[GGA-PBEsol] hexagonal tantalum niobium nitride TaNbN₂ in P6̄, carbon replacing nitrogen, with 16.7% carbon: density of states within about 0.4 eV of the Fermi level = 0.131 states/eV per atom
[GGA-PBE] B20 manganese monosilicide in P2₁3, zinc replacing silicon, with 25% zinc: density of states within about 0.4 eV of the Fermi level = 0.761 states/eV per atom, spin polarisation near the Fermi level = -10.85 %, net spin moment of the cell = 5.666 μB, largest spin moment on one atom = 1.500 μB
[LDA] trigonal V₂SeTe₃ in P3m1: density of states within about 0.4 eV of the Fermi level = 0.634 states/eV per atom, spin polarisation near the Fermi level = -19.44 %, largest spin moment on one atom = 0.969 μB
[r2SCAN+rVV10] orthorhombic tantalum niobium tungsten selenide TaNbW₂Se₈ in Pmm2, bismuth replacing selenium (site 3 of 4), substitution level 1/16: density of states within about 0.4 eV of the Fermi level = 0.283 states/eV per atom
[GGA-PBEsol] cubic manganese gold antimonide MnAuSb in F4̄3m, iron replacing manganese, substitution level 1/8 (remark: not the ground state): density of states within about 0.4 eV of the Fermi level = 0.609 states/eV per atom, spin polarisation near the Fermi level = -49.44 %, net spin moment of the cell = 35.31 μB, largest spin moment on one atom = 4.138 μB
[GGA-PBE] fcc iridium: density of states within about 0.4 eV of the Fermi level = 1.002 states/eV per atom, Drude plasma energy (mean over directions) = 10.39 eV, resistivity times mean free path, ρλ (mean over directions) = 3.739 10⁻¹⁶ Ω m² [experiment: Ir (Fm-3m): product of resistivity and mean free path 3.8 10⁻¹⁶ Ω m² (film, 295 K, by Fuchs' model, Fuchs-Sondheimer fit of resistivity against thickness)]
[r²SCAN] monoclinic iron nickel boride FeNi₃B₄ in Pm: density of states within about 0.4 eV of the Fermi level = 0.318 states/eV per atom, spin polarisation near the Fermi level = -9.03 %, largest spin moment on one atom = 1.646 μB
[MS2] trigonal Si₂GeSn in P3m1, indium replacing silicon (next to 1 Ge and 3 Sn), with 25% indium: density of states within about 0.4 eV of the Fermi level = 0.142 states/eV per atom